{"formula": "SnO₂", "sg": "P6₂22, #180", "measured": "SnO2 (P42/mnm): band gap 3.5 eV (n-type electrode)", "xc": "DFT-HSE06", "computed smallest direct gap [eV]": 3.534}
{"formula": "cubic RbCdF₃", "xc": "GW (G0W0@PBE)", "computed smallest direct gap [eV]": 7.913}
{"formula": "NaLaHfZrO₆", "sg": "F-43m, #216", "case": "on the lattice of NaLaHfTiO6", "xc": "DFT-PBE", "computed smallest direct gap [eV]": 2.981}
{"formula": "NbMnCoAl", "sg": "F-43m, #216", "case": "-1.5% biaxial strain in the (001) plane", "xc": "PBEsol0", "remark": "doubtful: the step to a band edge, which was taken from another method's bands, may not hold here", "computed smallest direct gap [eV]": 1.753}
{"formula": "Mg₅ZnO₆", "sg": "C2/m, #12", "case": "-1.5% biaxial strain in the (010) plane", "xc": "revPBE+D3(BJ)", "computed smallest direct gap [eV]": 3.665}
{"formula": "NaLiAl₂O₄", "sg": "C222₁, #20", "xc": "DFT-PBE", "computed smallest direct gap [eV]": 4.203}
{"formula": "Sc3C2Cl", "sg": "P-3m1", "xc": "rSCAN", "computed smallest direct gap [eV]": 0.703}
{"formula": "ZnSn₃O₄", "sg": "P4mm, #99", "case": "at 2 GPa", "xc": "DFT (LDA)", "computed smallest direct gap [eV]": 1.517}
{"formula": "3C-SiC", "sg": "F-43m", "case": "+1.5% biaxial strain in the (110) plane", "measured": "unstrained SiC (cubic, F-43m): smallest direct gap 6.0 eV (300 K)", "xc": "PBEsol0", "computed smallest direct gap [eV]": 6.217}
{"formula": "CdI2-type MgI₂", "case": "-0.8% biaxial strain in the (0001) plane", "xc": "r²SCAN+D3(BJ)", "computed smallest direct gap [eV]": 4.639}
{"formula": "NaNbCl₆", "case": "ultrathin sheet, +3% biaxial strain in its plane", "xc": "DFT-PBE", "computed smallest direct gap [eV]": 2.379}
{"formula": "InScO₃", "sg": "R-3, #148", "xc": "DFT-PBEsol", "computed smallest direct gap [eV]": 3.384}
{"formula": "cubic AgTaO₃", "case": "-2% biaxial strain in the (001) plane", "xc": "HSE06@PBE", "computed smallest direct gap [eV]": 4.042}
{"formula": "Mg₂CdZnO₄", "sg": "P3m1, #156", "case": "+2.4% biaxial strain in the (11-20) plane", "xc": "HSE06@PBE", "computed smallest direct gap [eV]": 2.023}
{"formula": "MgBi2HfO6", "sg": "R3", "xc": "HSE03", "computed smallest direct gap [eV]": 4.155}
{"formula": "hexagonal BN", "case": "+2% uniaxial strain along [11-20], other dimensions held", "measured": "BN (hexagonal (h-BN), P63/mmc): smallest direct gap 6.4 eV (film, 300 K, photocurrent spectroscopy)", "xc": "HSE06@PBE", "computed smallest direct gap [eV]": 4.766}
{"formula": "Rb₄GaVF₁₂", "sg": "P-3m1, #164", "xc": "AM05", "computed smallest direct gap [eV]": 1.167}
{"formula": "β-quartz GeO₂", "sg": "P6₂22, #180", "measured": "GeO2 (rutile, P42/mnm): band gap 4.68 eV (10 K, optical absorption)", "xc": "DFT-r2SCAN", "computed smallest direct gap [eV]": 3.730}
{"formula": "InGa6AlN8", "sg": "P-42m", "case": "+1.2% biaxial strain in the (001) plane", "xc": "revPBE", "computed smallest direct gap [eV]": 1.493}
{"formula": "YNbO4", "sg": "P2/c", "case": "+1% biaxial strain in the (010) plane", "measured": "YNbO4 (C2/c): optical gap 4.4 eV (at an unstated temperature, from Tauc plots of transmittance, on a single crystal)", "xc": "HSE06@PBE", "computed smallest direct gap [eV]": 5.768}
{"formula": "Zr₂N₂ClBr", "sg": "Pmm2, #25", "case": "+1.6% biaxial strain in the (001) plane, other dimensions held", "xc": "DFT-r2SCAN", "computed smallest direct gap [eV]": 2.114}
{"formula": "wurtzite CdSe", "sg": "P63mc", "case": "+1% uniaxial strain along [0001]", "measured": "unstrained CdSe (P63mc): band gap 1.7 eV (300 K)", "xc": "rev-vdW-DF2", "computed smallest direct gap [eV]": 0.380}
{"formula": "w-BAs", "measured": "BAs (zinc blende, F-43m): smallest direct gap 4.12 eV (300 K, spectroscopic ellipsometry)", "xc": "GW (G0W0@PBE)", "computed smallest direct gap [eV]": 2.976}
{"formula": "SnSi2C3", "sg": "P3m1", "xc": "GW (G0W0@PBE)", "computed smallest direct gap [eV]": 2.356}